{"formula": "wurtzite zinc monosulfide", "xc": "HSE06@PBE", "calculated smallest valence-to-conduction band gap at the same k-point [eV]": 3.379, "measured": "band gap 3.91 eV (2H, 2 K, gap at Gamma)"}
{"formula": "monoclinic ordered Sb2S1.5Te1.5", "sg": "C2/m, monoclinic", "xc": "DFT-LDA", "d_min(Sb–first shell) [Å]": 2.640, "first-shell Sb bond distance (max.) [Å]": 3.086}
{"formula": "cubic SnO (tin(II) oxide)", "sg": "Fm-3m, cubic", "xc": "rVV10", "D_calc [g/cm^3]": 6.565, "average nearest-neighbor distance [Å]": 2.573, "lattice parameter a [Å]": 5.146, "shortest Sn nearest-neighbor distance [Å]": 2.573, "measured": "SnO (tetragonal, P4/nmm): density 6.446 g/cm³"}
{"formula": "monoclinic GeSiN2O", "sg": "P2_1, monoclinic", "case": "(100) in-plane biaxial strain of +1.5%", "xc": "DFT (PBEsol)", "CBM effective mass [m0]": 0.48}
{"formula": "monoclinic WTiV2O8", "sg": "Pm, monoclinic", "xc": "MACE-MPA-0 (machine-learned potential)", "cell volume per atom [A^3/atom]": 11.2}
{"formula": "monoclinic Cd3SeTe2", "sg": "C2/m, monoclinic", "xc": "DFT-LDA", "remark": "doubtful", "N(E) within ~0.4 eV of EF [states/eV per atom]": 0.309}
{"formula": "tetragonal KMnSb", "sg": "P4/nmm, tetragonal", "xc": "DFT (PBEsol)", "cell volume per atom [A^3/atom]": 27.6, "measured": "volume 29.00 Å³/atom (diffraction)"}
{"formula": "hexagonal TiNbN2", "sg": "P-6m2, hexagonal", "xc": "DFT (PBE)", "N(E) within ~0.2 eV of EF [states/eV per atom]": 0.475, "mean Fermi velocity ⟨vF⟩ [10⁵ m/s]": 3.559}
{"formula": "monoclinic Ni2Cu3", "sg": "C2/m, monoclinic", "case": "(001) in-plane biaxial strain of -3%", "xc": "DFT-LDA", "cell volume per atom [A^3/atom]": 10.2}
{"formula": "bridgmanite (magnesium metasilicate)", "case": "pressure: 2.5 GPa", "xc": "RPBE", "calculated smallest valence-to-conduction band gap at the same k-point [eV]": 6.162, "measured": "MgSiO3 (enstatite, Pbca) at ambient pressure: band gap 8.8 eV (300 K, normal-incidence specular reflectance)"}
{"formula": "Zr4SiO10", "sg": "R-3m", "xc": "DFT (PBEsol)", "formation enthalpy [eV per atom]": -3.10}
{"formula": "monoclinic ordered WSe0.25Te1.75", "sg": "Pm, monoclinic", "case": "(001) in-plane biaxial strain of +3%", "xc": "PBE+D3(BJ)", "first-shell Se bond distance (max.) [Å]": 2.751, "strain perpendicular to the (001) plane [%]": -3.093}